Simulation summary

ZrTiLiIn in P4mm, #99 / MACE-MPA-0 (machine-learned potential) / formation enthalpy: 0.06 eV atom⁻¹
TaB$_2$F$_8$ in C2/m, #12 / mBEEF (remark: doubtful: it includes the strain energy of another functional's geometry) / formation enthalpy: -2.43 eV atom⁻¹
InAl2N3 in P-3m1 / r2SCAN meta-GGA / volume per atom: 9.7 Å3/atom
Sb$_2$Te$_3$ in C2/m, #12 / MACE-MPA-0+D3(BJ) (machine-learned potential) / volume per atom: 32.3 Å3/atom [observed: Sb2Te3 (R-3m): volume = 31.97 Å³/atom (302 K, diffraction)]
Mg$_2$GaPN$_4$ in Pmn2$_1$, #31, -0.8% biaxial strain in the (001) plane / GGA-PBEsol / energy relative to the unstrained structure: 1.556 meV per atom / average of the two in-plane principal stresses (tension taken as positive): -2.866 GPa
anatase-type SnO$_2$ / GW (G0W0@PBEsol) / computed electronic band gap: 3.43 eV [observed: SnO2 (rutile, P42/mnm): band gap = 3.8 eV (powder, UV-vis-NIR diffuse reflectance)]
ordered Mg$_{0.5}$Zn$_{0.5}$BeS$_2$ in P-42m, #111, +2% biaxial strain in the (001) plane / GGA-PBEsol / volume per atom: 17.6 Å3/atom
MnMoS4 in P2/m / rVV10 (remark: doubtful) / computed electronic band gap: 0.00 eV